Computed values

Crystal	Space group	Case	Functional	Cell volume per atom [Å³ per atom]	observed
hexagonal palladium silicide	-	-0.75% uniaxial strain along [11-20]	r2SCAN meta-GGA	14	unstrained Pd2Si (P-62m): volume = 13.94 Å³/atom (diffraction)
orthorhombic AuO₂F	C222₁	-	SCAN+rVV10	13	-
TiPt2S6	P-31m	-	rev-vdW-DF2	19	-
rhombohedral CuAgIrBr₆	R3	-	rVV10	26	-